Within EAM (force field), orthorhombic FeCoPd2 (space group Pmmm, #47) is found to have a Hill shear modulus of 59.01 GPa, a VRH Young's modulus of 160.1 GPa, a ν_VRH of 0.356, a longitudinal sound velocity vl (polycrystalline) of 5.076 km s⁻¹, a transverse sound velocity vt of the polycrystalline aggregate of 2.397 km s⁻¹ and a θD from elastic constants of 339.4 K.
Within PET-OMat-S (machine-learned potential), Ni3Ag2Cu2 (space group C2/m) is found to have a Hill shear modulus of 46.77 GPa, a VRH Young's modulus of 126.7 GPa, a ν_VRH of 0.354, a longitudinal sound velocity vl (polycrystalline) of 4.672 km s⁻¹, a transverse sound velocity vt of the polycrystalline aggregate of 2.219 km s⁻¹ and a θD from elastic constants of 316.4 K.
rhombohedral Ta7Pd6 (space group R-3m, #166) was studied in EAM (force field), where its Hill shear modulus equals 41.39 GPa, its VRH Young's modulus equals 115.9 GPa, its elastic stiffness c11 equals 274.5 GPa, its elastic stiffness c12 equals 166.6 GPa, its elastic stiffness c13 equals 151.2 GPa and its elastic stiffness c33 equals 256.6 GPa.
tetragonal Ba4Hf3RuO12 (space group P4/mmm, #123) was studied in SevenNet-l3i5 (machine-learned potential), where its Hill shear modulus equals 93.62 GPa, its VRH Young's modulus equals 234.4 GPa, its ν_VRH equals 0.252, its longitudinal sound velocity vl (polycrystalline) equals 5.978 km s⁻¹, its transverse sound velocity vt of the polycrystalline aggregate equals 3.443 km s⁻¹ and its θD from elastic constants equals 466.9 K.
rhombohedral HgMgSeTe (space group R3m, #160) was studied in PBEsol, where its Hill shear modulus equals 12.72 GPa, its VRH Young's modulus equals 34.72 GPa, its elastic stiffness c11 equals 63.56 GPa, its elastic stiffness c12 equals 33.89 GPa, its elastic stiffness c13 equals 30.47 GPa and its elastic stiffness c33 equals 67.93 GPa.
Within SevenNet-l3i5 (machine-learned potential), tetragonal IrRu8 (space group I4/mmm, #139) is found to have a Hill shear modulus of 99.69 GPa, a VRH Young's modulus of 271.5 GPa, an elastic stiffness c11 of 489.8 GPa, an elastic stiffness c12 of 199.6 GPa, an elastic stiffness c13 of 288.2 GPa and an elastic stiffness c33 of 413.9 GPa.
Mg3Ag4Al (space group I4/mmm) was studied in PET-MAD-S 1.6 (machine-learned potential), where its Hill shear modulus equals 33.38 GPa, its VRH Young's modulus equals 87.12 GPa, its elastic stiffness c11 equals 142.1 GPa, its elastic stiffness c12 equals 16.77 GPa, its elastic stiffness c13 equals 65.48 GPa and its elastic stiffness c33 equals 91.11 GPa.
trigonal Hf3TiC2Se2 (space group P-3m1, #164) was studied in SevenNet-l3i5 (machine-learned potential), where its Hill shear modulus equals 80.61 GPa, its VRH Young's modulus equals 207.6 GPa, its elastic stiffness c11 equals 269.1 GPa, its elastic stiffness c12 equals 104.0 GPa, its elastic stiffness c13 equals 113.4 GPa and its elastic stiffness c33 equals 268.5 GPa.
Within PET-OMAD-S+D3(BJ) (machine-learned potential), In5P2AsSb2 (space group I-4m2) is found to have a Hill shear modulus of 21.83 GPa, a VRH Young's modulus of 58.00 GPa, an elastic stiffness c11 of 90.07 GPa, an elastic stiffness c12 of 30.06 GPa, an elastic stiffness c13 of 48.14 GPa and an elastic stiffness c33 of 73.67 GPa.
monoclinic Sc6Bi4SeS (space group C2, #5) was studied in PET-MAD-S 1.6 (machine-learned potential), where its Hill shear modulus equals 43.01 GPa, its VRH Young's modulus equals 105.7 GPa, its ν_VRH equals 0.228, its longitudinal sound velocity vl (polycrystalline) equals 4.205 km s⁻¹, its transverse sound velocity vt of the polycrystalline aggregate equals 2.496 km s⁻¹ and its θD from elastic constants equals 283.8 K.
trigonal Cd2ZnS2Te (space group P3m1, #156) was studied in PBEsol, where its Hill shear modulus equals 17.45 GPa, its VRH Young's modulus equals 47.29 GPa, its elastic stiffness c11 equals 77.77 GPa, its elastic stiffness c12 equals 40.12 GPa, its elastic stiffness c13 equals 39.06 GPa and its elastic stiffness c33 equals 101.4 GPa.
rhombohedral Y4Ag2ZnGa (space group R-3m, #166) was studied in PET-OMat-S (machine-learned potential), where its Hill shear modulus equals 27.61 GPa, its VRH Young's modulus equals 72.19 GPa, its elastic stiffness c11 equals 104.0 GPa, its elastic stiffness c12 equals 44.70 GPa, its elastic stiffness c13 equals 39.43 GPa and its elastic stiffness c33 equals 106.7 GPa.
Within SevenNet-l3i5 (machine-learned potential), PbAl2ZrO6 (space group Amm2) is found to have a Hill shear modulus of 68.77 GPa, a VRH Young's modulus of 177.2 GPa, a ν_VRH of 0.288, a longitudinal sound velocity vl (polycrystalline) of 6.011 km s⁻¹, a transverse sound velocity vt of the polycrystalline aggregate of 3.277 km s⁻¹ and a θD from elastic constants of 480.4 K.
triclinic AuScBrI3 (space group P1, #1) was studied in PET-OMat-S+D3(BJ) (machine-learned potential), where its Hill shear modulus equals 4.52 GPa, its VRH Young's modulus equals 11.54 GPa and its ν_VRH equals 0.278.
Within PET-MAD-S 1.6 (machine-learned potential), Sr5Ga5Sn (space group P-6m2) is found to have a Hill shear modulus of 24.49 GPa, a VRH Young's modulus of 60.28 GPa, an elastic stiffness c11 of 65.81 GPa, an elastic stiffness c12 of 21.34 GPa, an elastic stiffness c13 of 20.56 GPa and an elastic stiffness c33 of 80.44 GPa.
Within PBEsol, tetragonal Hf4Ru5Li (space group P4/mmm, #123) (lattice fixed to that of Hf4Ru5Zn) is found to have a Hill shear modulus of 76.31 GPa, a VRH Young's modulus of 199.9 GPa, an elastic stiffness c11 of 331.3 GPa, an elastic stiffness c12 of 111.9 GPa, an elastic stiffness c13 of 97.67 GPa and an elastic stiffness c33 of 304.1 GPa.
Within SevenNet-0 (machine-learned potential), cubic Li2BeSn (space group F-43m, #216) is found to have a Hill shear modulus of 13.79 GPa, a VRH Young's modulus of 38.67 GPa, an elastic stiffness c11 of 80.47 GPa, an elastic stiffness c12 of 58.54 GPa, an elastic stiffness c44 of 16.07 GPa and a ν_VRH of 0.402.
wurtzite mercury telluride was studied in PET-MAD-S 1.6 (machine-learned potential), where its Hill shear modulus equals 13.92 GPa, its VRH Young's modulus equals 37.35 GPa, its elastic stiffness c11 equals 59.26 GPa, its elastic stiffness c12 equals 33.32 GPa, its elastic stiffness c13 equals 23.89 GPa and its elastic stiffness c33 equals 73.22 GPa. In the lab, HgTe (F-43m) shows a shear modulus of 14.7 GPa and a Young's modulus of 39.4 GPa (290 K, Hill average from single-crystal stiffnesses).
9R lithium (space group R-3m, #166) was studied in PBEsol (remark: doubtful: the result may have an error that comes from the set-up or the analysis), where its Hill shear modulus equals 4.59 GPa and its VRH Young's modulus equals 12.38 GPa. In the lab, Li (bcc, Im-3m) shows a shear modulus of 4.23 GPa and a Young's modulus of 11.7 GPa.
Within PET-OMAD-S (machine-learned potential), orthorhombic Sr2Cu2SiGe3 (space group Amm2, #38) is found to have a Hill shear modulus of 40.33 GPa, a VRH Young's modulus of 100.6 GPa, a ν_VRH of 0.247, a longitudinal sound velocity vl (polycrystalline) of 4.558 km s⁻¹, a transverse sound velocity vt of the polycrystalline aggregate of 2.642 km s⁻¹ and a θD from elastic constants of 323.2 K.
Within PET-OMAD-S (machine-learned potential), trigonal Ga2AlAs2Sb (space group P3m1, #156) is found to have a Hill shear modulus of 31.04 GPa, a VRH Young's modulus of 78.97 GPa, an elastic stiffness c11 of 99.40 GPa, an elastic stiffness c12 of 39.93 GPa, an elastic stiffness c13 of 29.80 GPa and an elastic stiffness c33 of 122.1 GPa.
cubic calcium disulfide (space group Pa-3, #205) was studied in rev-vdW-DF2, where its Hill shear modulus equals 16.46 GPa, its VRH Young's modulus equals 44.39 GPa, its ΔE relative to Pna21 equals 4.80 meV per atom, its ν_VRH equals 0.348 and its longitudinal sound velocity vl (polycrystalline) equals 5.433 km s⁻¹.
Within PET-OMat-S (machine-learned potential), rhombohedral ZnVO3 (space group R-3, #148) is found to have a Hill shear modulus of 50.21 GPa, a VRH Young's modulus of 136.4 GPa, an elastic stiffness c11 of 256.9 GPa, an elastic stiffness c12 of 143.2 GPa, an elastic stiffness c13 of 100.2 GPa and an elastic stiffness c33 of 248.1 GPa.
Within PET-OMat-S (machine-learned potential), SrAg2GeSi (space group I4mm) is found to have a Hill shear modulus of 35.21 GPa, a VRH Young's modulus of 89.02 GPa, an elastic stiffness c11 of 110.2 GPa, an elastic stiffness c12 of 25.82 GPa, an elastic stiffness c13 of 47.19 GPa and an elastic stiffness c33 of 107.1 GPa.
monoclinic Ca5CrSe6 (space group C2/m, #12) was studied in MACE-MPA-0 (machine-learned potential), where its Hill shear modulus equals 29.85 GPa, its VRH Young's modulus equals 74.66 GPa, its ν_VRH equals 0.251, its longitudinal sound velocity vl (polycrystalline) equals 4.768 km s⁻¹, its transverse sound velocity vt of the polycrystalline aggregate equals 2.751 km s⁻¹ and its θD from elastic constants equals 309.0 K.
Within MACE-MPA-0 (machine-learned potential), monoclinic Ta5W2 (space group C2/m, #12) is found to have a Hill shear modulus of 71.46 GPa, a VRH Young's modulus of 195.9 GPa, a ν_VRH of 0.371, a longitudinal sound velocity vl (polycrystalline) of 4.494 km s⁻¹, a transverse sound velocity vt of the polycrystalline aggregate of 2.038 km s⁻¹ and a θD from elastic constants of 263.2 K.
La3ScPt4 (space group P4/mmm) was studied in r²SCAN, where its Hill shear modulus equals 21.20 GPa, its VRH Young's modulus equals 59.51 GPa, its elastic stiffness c11 equals 134.4 GPa, its elastic stiffness c12 equals 78.08 GPa, its elastic stiffness c13 equals 84.10 GPa and its elastic stiffness c33 equals 167.0 GPa.
tetragonal Pd4FeNi4 (space group I4/mmm, #139) was studied in SevenNet-0 (machine-learned potential), where its Hill shear modulus equals 43.36 GPa, its VRH Young's modulus equals 119.7 GPa, its elastic stiffness c11 equals 250.7 GPa, its elastic stiffness c12 equals 92.93 GPa, its elastic stiffness c13 equals 152.0 GPa and its elastic stiffness c33 equals 196.9 GPa.
Within MACE-MPA-0 (machine-learned potential), Ca2Ru3O8 (space group C2/m) is found to have a Hill shear modulus of 35.69 GPa, a VRH Young's modulus of 97.09 GPa, a ν_VRH of 0.360, a longitudinal sound velocity vl (polycrystalline) of 5.660 km s⁻¹, a transverse sound velocity vt of the polycrystalline aggregate of 2.646 km s⁻¹ and a θD from elastic constants of 379.0 K.
tetragonal HfTa2Fe3 (space group P4/mmm, #123) (lattice fixed to that of NbTa2Fe3) was studied in PET-OMat-S (machine-learned potential), where its Hill shear modulus equals 69.89 GPa, its VRH Young's modulus equals 188.2 GPa, its elastic stiffness c11 equals 310.0 GPa, its elastic stiffness c12 equals 152.7 GPa, its elastic stiffness c13 equals 153.8 GPa and its elastic stiffness c33 equals 296.0 GPa.
Within MACE-MPA-0 (machine-learned potential), Ta3Au2 (space group I4/mmm) is found to have a Hill shear modulus of 62.36 GPa, a VRH Young's modulus of 169.3 GPa, an elastic stiffness c11 of 248.9 GPa, an elastic stiffness c12 of 192.8 GPa, an elastic stiffness c13 of 159.8 GPa and an elastic stiffness c33 of 261.8 GPa.
orthorhombic Ca2CeIr (space group Cmcm, #63) was studied in SevenNet-0 (machine-learned potential), where its Hill shear modulus equals 12.23 GPa, its VRH Young's modulus equals 32.11 GPa, its ν_VRH equals 0.313, its longitudinal sound velocity vl (polycrystalline) equals 2.836 km s⁻¹, its transverse sound velocity vt of the polycrystalline aggregate equals 1.479 km s⁻¹ and its θD from elastic constants equals 157.4 K.